Simulation summary

## LaBi2SbS6 (space group P21/m)
r2SCAN+rVV10 results
net magnetic moment μ: 0.00 Bohr magnetons per atom

## rhombohedral GeSe (space group R3m)
r2SCAN+D4 results
net magnetic moment μ: 0.00 Bohr magnetons per atom

## MnMoO4 (space group Cmcm, orthorhombic)
r²SCAN results
net magnetic moment μ: 0.00 Bohr magnetons per atom

## Ag3Mg2AsO6 (space group P3112, trigonal)
r²SCAN results
net magnetic moment μ: 0.00 Bohr magnetons per atom

## Hf2BN (space group P-6m2)
r²SCAN results
net magnetic moment μ: 0.00 Bohr magnetons per atom

## Ag3HgAl2 (space group P-6m2, hexagonal)
r²SCAN results
net magnetic moment μ: 0.00 Bohr magnetons per atom

## Ta4HgTe2 (space group I4/mmm, tetragonal)
r²SCAN results
net magnetic moment μ: 0.00 Bohr magnetons per atom

## Bi2GeTe5 (space group P-1)
r2SCAN+rVV10 results
net magnetic moment μ: 0.00 Bohr magnetons per atom

## PbGa3Te3I2 (space group P3m1, trigonal)
r2SCAN+rVV10 results
net magnetic moment μ: 0.00 Bohr magnetons per atom

## RaO (space group F-43m, cubic)
r2SCAN+rVV10 results
net magnetic moment μ: 0.00 Bohr magnetons per atom

## Cu2SiSe3 (space group Cc)
HSE results
net magnetic moment μ: 0.00 Bohr magnetons per atom

## BaTiN2 (space group P4/nmm, tetragonal)
r²SCAN results
net magnetic moment μ: 0.00 Bohr magnetons per atom

## Sc5PS4 (space group Immm)
r²SCAN results
net magnetic moment μ: 0.00 Bohr magnetons per atom

## Hf6Cd4Tl2N3 (space group C2/m, monoclinic)
r²SCAN results
net magnetic moment μ: 0.00 Bohr magnetons per atom

## Be3TeSe2 (space group Cmc21)
r2SCAN+rVV10 results
net magnetic moment μ: 0.00 Bohr magnetons per atom

## Zr2WC3 (space group C2/m, monoclinic)
r²SCAN results
net magnetic moment μ: 0.00 Bohr magnetons per atom

## Ti12Tl5C8 (space group R3m, rhombohedral)
r²SCAN results
net magnetic moment μ: 0.00 Bohr magnetons per atom

## Sr10Sb2Te7 (space group R-3m, rhombohedral)
r2SCAN+rVV10 results
net magnetic moment μ: 0.00 Bohr magnetons per atom

## Ba3Si2O7 (space group C2/c, monoclinic)
r²SCAN results
net magnetic moment μ: 0.00 Bohr magnetons per atom

## Gd2V2O2Se3 (space group R-3m, rhombohedral)
r²SCAN results
net magnetic moment μ: 0.00 Bohr magnetons per atom

## pyrochlore Cd2Ta2O7
HSE results
net magnetic moment μ: 0.00 Bohr magnetons per atom

## FeCo2Si3 (space group P212121, orthorhombic)
r²SCAN results
remark: the magnetic order is undecided
net magnetic moment μ: 0.33 Bohr magnetons per atom

## Mg2PN3 (space group P42/mnm)
r²SCAN results
net magnetic moment μ: 0.00 Bohr magnetons per atom

## Co4GeP3 (space group P21/m, monoclinic)
r²SCAN results
remark: the magnetic order is undecided
net magnetic moment μ: 0.06 Bohr magnetons per atom

## FeIr8 (space group I4/mmm, tetragonal)
r²SCAN results
net magnetic moment μ: 0.20 Bohr magnetons per atom

## MgBe2F6 (space group C2, monoclinic)
r²SCAN results
net magnetic moment μ: 0.00 Bohr magnetons per atom

## Ga2Mo3O12 (space group Pbcn, orthorhombic)
r²SCAN results
net magnetic moment μ: 0.00 Bohr magnetons per atom

## KScZrO4 (space group P-421m, tetragonal)
r²SCAN results
net magnetic moment μ: 0.00 Bohr magnetons per atom

## AgGa5Se8 (space group P1)
r2SCAN+rVV10 results
net magnetic moment μ: 0.00 Bohr magnetons per atom

## Ba4Cu3Si5 (space group R3, rhombohedral)
vdW-DF-cx results
net magnetic moment μ: 0.00 Bohr magnetons per atom

## Fe2Ni3 (space group C2/m)
r²SCAN results
net magnetic moment μ: 1.59 Bohr magnetons per atom
observed: Fe0.4Ni0.6 (alloy, Fm-3m): saturation moment per atom = 1.5 μB (magnetisation)

## SrLaMgFeO5 (space group P4mm)
HSE results
net magnetic moment μ: 0.00 Bohr magnetons per atom